First-principles data

According to r2SCAN, orthorhombic YNiAg (Cmcm) has a total EPC strength λ of 0.295 and a mean free path l$_e$ of conduction electrons at 300 K of 7.548 nm.
According to PBEsol, cubic Li$_2$AgIn (F$\bar{4}$3m) has a total EPC strength λ of 0.383 and a mean free path l$_e$ of conduction electrons at 300 K of 12.99 nm.
According to r2SCAN, monoclinic AgAl$_6$ (C2/m) (constrained to the CuAl$_6$ lattice) has a total EPC strength λ of 0.359 and a mean free path l$_e$ of conduction electrons at 300 K of 17.58 nm.
At the PBEsol level, face-centered tetragonal indium metal ((100) plane strained biaxially by +1.5%) shows a total EPC strength λ of 0.962 and a mean free path l$_e$ of conduction electrons at 300 K of 8.918 nm. When unstrained In (I4/mmm) is measured, the electron–phonon coupling constant is 0.81 (empirical value).
At the PBEsol level, orthorhombic V$_3$Li (Cmmm) shows a total EPC strength λ of 1.037 and a mean free path l$_e$ of conduction electrons at 300 K of 2.133 nm.
At the r2SCAN level, molybdenum ((110) plane strained biaxially by +0.8%) shows a total EPC strength λ of 0.426 and a mean free path l$_e$ of conduction electrons at 300 K of 12.94 nm. In the lab, unstrained Mo (Im-3m) shows an electron–phonon coupling constant of 0.41 (by McMillan's formula, inverted McMillan formula from Tc and the Debye temperature).
According to r2SCAN, orthorhombic BaAgInGa$_2$ (Imm2) has a total EPC strength λ of 0.496 and a mean free path l$_e$ of conduction electrons at 300 K of 7.710 nm.
At the r2SCAN level, cubic TaNb$_6$Zn (Pm$\bar{3}$) (remark: doubtful) shows a total EPC strength λ of 1.477 and a mean free path l$_e$ of conduction electrons at 300 K of 1.311 nm.
At the r2SCAN level, orthorhombic Ta$_2$ZrMoP$_4$ (Pmm2) (remark: doubtful) shows a total EPC strength λ of 0.115 and a mean free path l$_e$ of conduction electrons at 300 K of 15.52 nm.
At the r2SCAN level, orthorhombic TaMoPtNi (Pmmm) shows a total EPC strength λ of 0.368 and a mean free path l$_e$ of conduction electrons at 300 K of 7.244 nm.
At the r2SCAN level, orthorhombic ZrW$_2$MoSi$_8$ (Pmmm) shows a total EPC strength λ of 0.216 and a mean free path l$_e$ of conduction electrons at 300 K of 14.02 nm.
According to r2SCAN, orthorhombic Zr$_2$W$_2$C$_3$ (Imm2) (constrained to the Ti$_2$W$_2$C$_3$ lattice) has a total EPC strength λ of 0.561 and a mean free path l$_e$ of conduction electrons at 300 K of 4.464 nm.
At the r2SCAN level, orthorhombic WMoSi (Pmmn) shows a total EPC strength λ of 0.411 and a mean free path l$_e$ of conduction electrons at 300 K of 8.085 nm.
At the PBEsol level, cubic Be$_5$Co (F$\bar{4}$3m) shows a total EPC strength λ of 0.405 and a mean free path l$_e$ of conduction electrons at 300 K of 6.031 nm.
At the r2SCAN level, orthorhombic RuPdCuGa (Pmmm) shows a total EPC strength λ of 0.310 and a mean free path l$_e$ of conduction electrons at 300 K of 7.629 nm.
According to PBEsol, orthorhombic V$_3$W (Cmcm) has a total EPC strength λ of 0.663 and a mean free path l$_e$ of conduction electrons at 300 K of 3.713 nm.
At the PBEsol level, orthorhombic Sr$_2$LiSi (Amm2) (constrained to the Sr$_2$CuSi lattice) shows a total EPC strength λ of 0.486 and a mean free path l$_e$ of conduction electrons at 300 K of 2.849 nm.
According to r2SCAN, LaCuGa2Al (Imm2) (on the lattice of LaPtGa2Al) has a total EPC strength λ of 0.343 and a mean free path l$_e$ of conduction electrons at 300 K of 10.70 nm.
According to PBEsol, orthorhombic RuIr (Pmma) has a total EPC strength λ of 0.426 and a mean free path l$_e$ of conduction electrons at 300 K of 7.194 nm.
According to r2SCAN, ZrTiW4 (F-43m) has a total EPC strength λ of 0.213 and a mean free path l$_e$ of conduction electrons at 300 K of 16.49 nm.
At the r2SCAN level, orthorhombic Ta$_2$WTiC$_4$ (Amm2) shows a total EPC strength λ of 0.671 and a mean free path l$_e$ of conduction electrons at 300 K of 3.063 nm.
At the PBEsol level, monoclinic V$_4$CN (C2/m) (constrained to the Ta$_4$CN lattice) shows a total EPC strength λ of 1.675 and a mean free path l$_e$ of conduction electrons at 300 K of 2.192 nm.
At the r2SCAN level, cubic Ca$_4$Au (Pm$\bar{3}$m) shows a total EPC strength λ of 0.178 and a mean free path l$_e$ of conduction electrons at 300 K of 14.27 nm.
At the r2SCAN level, orthorhombic NbWAl (Cmcm) shows a total EPC strength λ of 0.303 and a mean free path l$_e$ of conduction electrons at 300 K of 10.69 nm.